Computed values

| formula | space group | system | method | remark | theoretical E_gap [eV] | measured |
|---|---|---|---|---|---|---|
| ZnSiO3 (zinc metasilicate) | R32 | - | r2SCAN | - | 3.96 | - |
| AuCrO2 | R-3m | with the lattice vectors of AgCrO2 | PBE0 | - | 2.75 | - |
| Hg3SSeTe | Imm2 | - | B3LYP | - | 0.36 | - |
| Sn3SiO8 | C2 | - | r2SCAN | - | 1.94 | - |
| Mg2CdZn3O6 | R3 | - | TPSS | - | 1.32 | - |
| cristobalite-type BPO4 | I-4 | - | PBE | - | 7.26 | - |
| SnGeTe2 | Cm | biaxial ε∥ = -1.5%, (100) plane | PBEsol | - | 0.16 | - |
| Pb4Bi2PN | Amm2 | - | r²SCAN+SOC | - | 0.00 | - |
| Fe2SSe | P4/nmm | - | r²SCAN+rVV10 | doubtful | 0.00 | - |
| Sr2MgWO6 (strontium magnesium tungstate) | I4/m | biaxial ε∥ = -1%, (001) plane | r2SCAN | - | 3.50 | unstrained Sr2MgWO6 (I4/m): optical gap = 3.6 eV (onset of absorption, approximate) |
| Ba2CaHf3O9 | Amm2 | uniaxial [100] strain of +2.4% | GLLB-SC | - | 6.55 | - |
| NiCuAl5 | R3m | - | r2SCAN | - | 0.00 | - |
| BaBi2Te4 | - | nanosheet | HSE03 | - | 1.53 | - |
| PtNiCu2Al4 | Pmmm | biaxial ε∥ = -1%, (001) plane | PBEsol | - | 0.00 | - |
| Pt3Ni3Ge2Si | Pm | biaxial ε∥ = -4.5%, (001) plane | LDA | - | 0.00 | - |
| Zn3SeTe2 | P-3m1 | - | HSE06 | - | 0.00 | - |
| SnPtTe4 | P-3m1 | - | WC | - | 0.00 | - |
| defect chalcopyrite cadmium thiogallate | - | uniaxial [100] strain of +3% | HSE06@PBE | - | 3.09 | unstrained CdGa2S4 (I-4): band gap = 3.44 eV (298 K, direct; nature of gap disputed, absorption) |
| MgZnSn2O6 | R3 | +3% biaxial strain in the (11-20) plane, other dimensions held | HSE06@PBE | - | 3.18 | - |
| TaSi | P63/mmc | at 4.5 GPa | r2SCAN | - | 0.00 | - |
| GePb2C2Sn | P3m1 | with the lattice vectors of GeTa2C2Sn | PBE | - | 0.00 | - |
| WVS4 | - | sheet, -3% biaxial strain in its plane | PBE | - | 0.00 | - |
| Sn4SSeTe2 | Pm | - | r2SCAN | - | 0.79 | - |
| ceria (CeO2) | Fm-3m | shear strain of +4.5% between the [110] and [001] directions | PBE0 | - | 4.22 | unstrained CeO2 (Fm-3m): band gap = 3.15 eV |
| FeB | Pnma | +1% uniaxial strain along [001] | r2SCAN | - | 0.00 | unstrained FeB (Pnma): band gap = 0 eV (a metal, no gap) |
| Ag2BiGaO4 | P-3m1 | - | PBEsol | - | 0.55 | - |
| CaLaRu2O6 | Fm-3m | with the lattice vectors of BaLaRu2O6 | PBEsol | - | 0.00 | - |
| HgGeTe2 | - | nanosheet | PBE | - | 0.00 | - |
| PtNiGeSi | Pm | at 15 gigapascals | PBEsol | - | 0.00 | - |
| 3R-MoSe2 | R3m | - | GFN1-xTB (tight binding) | doubtful: it relaxed to a cell whose proportions differ from the given one's by over 8% | 1.00 | MoSe2 (R3m): optical gap = 1.54 eV (nanostructure, 1 layer, photoluminescence) |
| SnSi3Ge4 | P3m1 | biaxial ε∥ = +3.6%, (0001) plane | GFN1-xTB (tight binding) | - | 0.00 | - |
| CrTiCN | Pmmm | +2.4% biaxial strain in the (001) plane | r²SCAN+rVV10 | - | 0.00 | - |